Simulation summary

Formula & Space group & System & Functional & Remark & Result & measured \\
\hline
Si-alloyed polar Pca2₁ Hf0.5Zr0.5O2 with Si on 6.25% of cation sites & - & (001) film at -2% biaxial strain, one quasi-random Hf15Zr15Si2O64 cell & DFT (r2SCAN) & not checked against measurements & a-axis lattice constant 5.213 Å; unit-cell parameter b 4.934 Å; c-axis lattice constant 5.116 Å & - \\
rutile TiO2 & - & (101) film strained 50% of the way to the lattice of MoO2, space group P1, the ideal rutile cell's axes & DFT (PBEsol) & not checked against measurements & a-axis lattice constant 4.611 Å; b lattice parameter 4.719 Å; c lattice parameter 2.926 Å; volume per formula unit 31.83 Å3; largest deviation of α, β or γ from 90° 1.3 deg & - \\
zinc blende AlN with Y on 16.7% of the cation sites & - & stress-free, one quasi-random Al40Y8N48 cell & DFT (LDA) & not checked against measurements & a-axis lattice constant 4.479 Å & - \\
B33 NiTi & - & axes a < c < b & DFT (PBEsol) & - & cell parameter a 2.884 Å; b-axis lattice constant 9.288 Å; c lattice constant 3.967 Å & - \\
TiSi2 & Fddd, no. 70 & C54 structure, axes b < a < c & DFT (PBEsol) & - & cell parameter a 8.185 Å; b-axis lattice constant 4.764 Å; c lattice constant 8.499 Å & a = 4.8, b = 8.268, c = 8.552 Å (diffraction, on the paper's own axes) \\
AlCu4 & P2_13, no. 198 & - & DFT (r2SCAN) & - & cell parameter a 6.246 Å & - \\
layered hexagonal AlN co-doped with 12.5 cat% Zn and 12.5 cat% Ti, held flat & - & stress-free, one quasi-random Al36Zn6Ti6N48 cell & DFT (PBEsol) & not checked against measurements & a-axis lattice constant 3.337 Å; c-axis lattice constant 4.219 Å & - \\
Si & Fd-3m & under a constant hydrostatic pressure of 8 GPa & DFT (r2SCAN) & - & cell parameter a 5.313 Å & - \\
layered hexagonal Al0.67Sc0.33N co-doped with 2.08 cat% Mg and 2.08 cat% Hf, held flat & - & stress-free, one quasi-random Al30Sc16HfMgN48 cell & DFT (r2SCAN) & not checked against measurements & a-axis lattice constant 3.447 Å; c-axis lattice constant 4.308 Å & - \\
rutile-phase TiO2 with 2 substitutional Hf on the Ti sublattice per 8-formula-unit supercell & - & one quasi-random cell, stress-free, space group P1, the ideal rutile cell's axes a ≤ b & r2SCAN+rVV10 & not checked against measurements & a-axis lattice constant 4.653 Å; b lattice parameter 4.656 Å; c lattice parameter 3.019 Å; volume per formula unit 32.69 Å3; largest deviation of α, β or γ from 90° 0.2 deg & - \\
AlN in the NaCl (B1) structure containing 8.33% lanthanum on the metal sites & - & stress-free, one quasi-random Al44La4N48 cell & DFT (r2SCAN) & not checked against measurements & a-axis lattice constant 4.224 Å & - \\
layered hexagonal AlN doped with 16.7 cat% In, held flat & - & clamped to the wurtzite phase's (0001) plane at +2% biaxial strain, one quasi-random Al40In8N48 cell & DFT (PBEsol) & not checked against measurements & a-axis lattice constant 3.242 Å; c-axis lattice constant 4.527 Å & - \\
wurtzite AlN co-doped with Zn (8.33% of cation sites) and Ti (8.33% of cation sites) & - & stress-free, one quasi-random Al40Zn4Ti4N48 cell & hybrid DFT (HSE06) & not checked against measurements & a-axis lattice constant 3.140 Å; c-axis lattice constant 4.984 Å & - \\
anatase TiO2 co-doped with 1 Sc and 1 Sb on Ti sites per 8 formula units & - & lowest arrangement found, stress-free, space group Cm, the ideal anatase cell's axes a ≤ b & DFT (PBEsol) & not checked against measurements & a-axis lattice constant 3.809 Å; b lattice parameter 3.814 Å; c lattice parameter 9.758 Å; volume per formula unit 35.43 Å3; largest deviation of α, β or γ from 90° 0.1 deg & - \\
superlattice of alternating (111) layers of perovskite SrTiO3 and CaHfO3 & - & 2 and 2 cation planes in turn, stress-free, space group R3, pseudocubic axes a ≤ b ≤ c & DFT (PBEsol) & not checked against measurements & a-axis lattice constant 3.958 Å; b lattice parameter 3.958 Å; c lattice parameter 3.958 Å; volume per formula unit 62.00 Å3; average inter-octahedral bond angle at the shared anions 156.7 deg; largest deviation of α, β or γ from 90° 0.7 deg & - \\
Ga0.75Sc0.25N in the NaCl (B1) structure containing 2.08% lanthanum on the metal sites & - & stress-free, one quasi-random Ga35Sc12LaN48 cell & r2SCAN+rVV10 & not checked against measurements & a-axis lattice constant 4.322 Å & - \\
Sn-alloyed polar Pca2₁ ZrO2 with Sn on 3.12% of cation sites & - & stress-free, one quasi-random Zr31SnO64 cell & hybrid DFT (HSE06) & not checked against measurements & a-axis lattice constant 5.275 Å; unit-cell parameter b 5.055 Å; c-axis lattice constant 5.084 Å & - \\
Pca2₁ ZrO2 with Si on 12.5% of cation sites, the dopants filling neighbouring cation planes one after another along a & - & stress-free, Zr28Si4O64 cell & DFT (r2SCAN) & not checked against measurements & a-axis lattice constant 5.221 Å; unit-cell parameter b 5.027 Å; c-axis lattice constant 5.073 Å & - \\
wurtzite Al0.75Sc0.25N with Ca on 8.33% of the cation sites and Zr on 8.33% of the cation sites & - & stress-free, one quasi-random Al28Sc12Zr4Ca4N48 cell & DFT (LDA) & not checked against measurements & a-axis lattice constant 3.322 Å; c-axis lattice constant 4.927 Å & - \\
wurtzite GaN with Mg on 4.17% of the cation sites and O on 4.17% of the anion sites & - & stress-free, one quasi-random Ga46Mg2N46O2 cell & DFT (LDA) & not checked against measurements & a-axis lattice constant 3.159 Å; c-axis lattice constant 5.143 Å & - \\
wurtzite AlN with Zn on 12.5% of the cation sites and Zr on 12.5% of the cation sites & - & stress-free, one quasi-random Al36Zn6Zr6N48 cell & DFT (r2SCAN) & not checked against measurements & a-axis lattice constant 3.202 Å; c-axis lattice constant 5.032 Å & - \\
rutile TiO2 & - & (111) film at +2% biaxial strain, space group C2, the ideal rutile cell's axes a ≤ b & r2SCAN+rVV10 & not checked against measurements; functionals give different space groups & a-axis lattice constant 4.649 Å; b lattice parameter 4.649 Å; c lattice parameter 2.951 Å; volume per formula unit 31.87 Å3; largest deviation of α, β or γ from 90° 1.3 deg & - \\
wurtzite Al0.67Sc0.33N with 2.08% of the anions replaced by P & - & stress-free, one quasi-random Al32Sc16PN47 cell & r2SCAN+rVV10 & not checked against measurements & a-axis lattice constant 3.280 Å; c-axis lattice constant 5.002 Å & - \\
AlN in the NaCl (B1) structure containing 50% scandium on the metal sites & - & stress-free, one quasi-random Al24Sc24N48 cell & DFT (PBEsol) & - & a-axis lattice constant 4.283 Å & - \\
wurtzite AlN co-doped with Zn (8.33% of cation sites) and V (4.17% of cation sites) & - & stress-free, one quasi-random Al42Zn4V2N48 cell & hybrid DFT (HSE06) & not checked against measurements & a-axis lattice constant 3.121 Å; c-axis lattice constant 4.995 Å & - \\
Be/Ta co-substituted rutile TiO2 (1 Be and 2 Ta per 16 f.u., each replacing one Ti) & - & lowest arrangement found, stress-free, space group Cm, the ideal rutile cell's axes a ≤ b & DFT (PBEsol) & not checked against measurements; the rutile cell is partly reconstructed; the rutile cell can't hold a distortion that may lower it & a-axis lattice constant 4.608 Å; b lattice parameter 4.665 Å; c lattice parameter 2.942 Å; volume per formula unit 31.61 Å3; largest deviation of α, β or γ from 90° 0.1 deg & - \\
Ge-alloyed polar Pca2₁ ZrO2 with Ge on 6.25% of cation sites & - & (001) film at +2% biaxial strain, one quasi-random Zr30Ge2O64 cell & r2SCAN+rVV10 & not checked against measurements & a-axis lattice constant 5.402 Å; unit-cell parameter b 5.143 Å; c-axis lattice constant 5.012 Å & - \\
polar orthorhombic (Pca21) ZrO2 with Nb on 6.25% of the cation sites and N on 3.12% of the anion sites & - & stress-free, one quasi-random Zr30Nb2O62N2 cell & r2SCAN+rVV10 & not checked against measurements & a-axis lattice constant 5.270 Å; unit-cell parameter b 5.050 Å; c-axis lattice constant 5.080 Å & - \\
wurtzite Al0.75Sc0.25N with Mg on 8.33% of the cation sites and Hf on 8.33% of the cation sites & - & stress-free, one quasi-random Al28Sc12Hf4Mg4N48 cell & DFT (LDA) & not checked against measurements & a-axis lattice constant 3.284 Å; c-axis lattice constant 4.901 Å & - \\
layered hexagonal AlN doped with 25 cat% B, held flat & - & stress-free, one quasi-random Al36B12N48 cell & DFT (LDA) & not checked against measurements & a-axis lattice constant 3.050 Å; c-axis lattice constant 4.490 Å & - \\
cubic rocksalt (B1) GaN doped with germanium on 6.25% of the cation sites, charge-balanced by vacancies on 2.08% of the cation sites & - & stress-free, one quasi-random Ga44Ge3N48 cell & DFT (LDA) & not checked against measurements & a-axis lattice constant 4.181 Å & - \\
layered hexagonal (held flat) Zn0.67Mg0.33O with uncompensated vacancies on 6.25% of the O sites & - & stress-free, one quasi-random Zn32Mg16O45 cell & r2SCAN+rVV10 & not checked against measurements & a-axis lattice constant 3.400 Å; c-axis lattice constant 4.354 Å & - \\